DFT results

When a (100)-oriented AlLaCaO₄ surface [I4mm, #107] (9.3 Å thin film) is calculated with GGA-PBEsol, the CBM depth below vacuum is 1.64 eV.
We ran MS2 on a (112̄0)-oriented ScYO₃ surface [P3m1, #156] (7.1 Å thin film) and found that its CBM depth below vacuum is 1.45 eV.
We ran HSE06@PBE on a (010)-oriented Ga₂BaAs₂ surface [P2₁/c, #14] (9.9 Å thin film) and found that its CBM depth below vacuum is 2.52 eV.
When a (111)-oriented Li₂O surface [Fm3̄m, #225] (5.3 Å thin film) is calculated with HSE06@PBE, the CBM depth below vacuum is 0.96 eV.
When a free-standing 2D crystal of ZnSn₅O₆ [Pmm2, #25] (layer count 1) is calculated with PBE+D3(BJ) (remark: doubtful), the CBM depth below vacuum is 2.48 eV.
We ran RPBE on a (100) film of BaHCl (about 9 Å thick, with Pb for the outermost Ba) and found that its CBM depth below vacuum is 2.63 eV.
We ran GGA-PBEsol on a (110)-oriented ordered Hf₀.₅Zr₀.₅O₂ surface [I4₁/a, #88] (3.6 Å thin film) and found that its CBM depth below vacuum is 2.49 eV.
When a (010)-oriented Al₂AsN surface [Cm, #8] (3.6 Å thin film) is calculated with GGA-PBEsol, the CBM depth below vacuum is 3.31 eV.
As measured, BN (cubic, F-43m) has an electron affinity of -0.3 eV. We ran LDA on a free-standing 2D crystal of BN [P6̄m2, #187] (2-layer slab) (remark: doubtful) and found that its CBM depth below vacuum is 1.84 eV.
When the (100) surface of Ag2IBr [P4/nmm] (6.4 Å film) is calculated with PBE+D3(BJ), the CBM depth below vacuum is 4.85 eV.
In the lab, GaSe (phase not stated) shows an electron affinity of 3.35 eV. We ran PBE0@PBE on a free-standing 2D crystal of δ-GaSe (layer count 1) and found that its CBM depth below vacuum is 3.00 eV.
We ran r²SCAN on a (100)-oriented CaPbH₄ surface [Pmn2₁, #31] (9.0 Å thin film) and found that its CBM depth below vacuum is 2.06 eV.
When the (100) surface of AgCuAs2S2 [Pmn21] (3.9 Å film) is calculated with PBE+D3, the CBM depth below vacuum is 4.80 eV.
When the (001) surface of rock-salt CsCl [Fm-3m] (10.3 Å film) is calculated with GGA-PBE, the CBM depth below vacuum is 1.12 eV.
We ran GGA-PBEsol on a (010)-oriented Cu₂GeSe₃ surface [Cc, #9] (11.7 Å thin film) and found that its CBM depth below vacuum is 4.74 eV.
In experiments on the (110) surface of InSb (F-43m), the electron affinity is 4.59 eV (single crystal, (110) face, photoelectric threshold minus gap). When a (110)-oriented InSb-I surface (9.2 Å thin film) is calculated with GGA-PBEsol, the CBM depth below vacuum is 3.88 eV.
We ran GGA-PBE on a (110)-oriented SnCs₂Br₂I₄ surface [Imm2, #44] (6.9 Å thin film) and found that its CBM depth below vacuum is 4.89 eV.
When a free-standing 2D crystal of PbO is calculated with GGA-PBE, the CBM depth below vacuum is 2.02 eV.
Experimentally, MgO (Fm-3m) has an electron affinity of 0.85 eV. We ran HSE06@PBE on a (001)-oriented rock-salt MgO surface (8.4 Å thin film) and found that its CBM depth below vacuum is 1.35 eV.
When a (001)-oriented monoclinic Ag₂CO₃ surface (4.9 Å thin film) is calculated with GGA-PBEsol, the CBM depth below vacuum is 4.30 eV.
We ran PBE0@PBE on a (101̄0)-oriented AlGa₅N₆ surface [P31m, #157] (14.4 Å thin film) and found that its CBM depth below vacuum is 3.26 eV.
When the (001) surface of RuPdSi2 [P21] (4.7 Å film) is calculated with HSE, the CBM depth below vacuum is 4.55 eV.
We ran LDA on a (001)-oriented NbYO₄ surface [P2/c, #13] (5.3 Å thin film) and found that its CBM depth below vacuum is 3.46 eV.
We ran r2SCAN+rVV10 on a (100)-oriented ordered Mg₀.₈Zn₀.₂O surface [C2/m, #12] (17.2 Å thin film) and found that its CBM depth below vacuum is 3.86 eV.
When a free-standing 2D crystal of Hf₃SeS₅ is calculated with GGA-PBEsol, the CBM depth below vacuum is 5.17 eV.
When a (010)-oriented VTaO₅ surface [P2₁/m, #11] (7.4 Å thin film) is calculated with LDA+U, the CBM depth below vacuum is 4.99 eV.
We ran HSE on a free-standing 2D crystal of Sc₂Te₃ and found that its CBM depth below vacuum is 4.47 eV.
When a free-standing 2D crystal of ordered TlCl₀.₅I₀.₅ [Amm2, #38] (3-layer slab) is calculated with HSE06@PBE (remark: doubtful), the CBM depth below vacuum is 3.25 eV.
In the lab, GaP (F-43m) shows an electron affinity of 3.8 eV. When the (11-20) surface of wurtzite GaP [P63mc] (7.8 Å film) is calculated with GGA-PBEsol, the CBM depth below vacuum is 3.90 eV.
We ran GGA-PBE on a sheet of In6Te5S (remark: doubtful) and found that its CBM depth below vacuum is 4.07 eV.
When a (110)-oriented HfNF surface [F4̄3m, #216] (16.3 Å thin film) is calculated with r²SCAN, the CBM depth below vacuum is 1.55 eV.
We ran LAK on the (010) surface of NaNO2 [Imm2] (10.8 Å film) and found that its CBM depth below vacuum is 4.27 eV.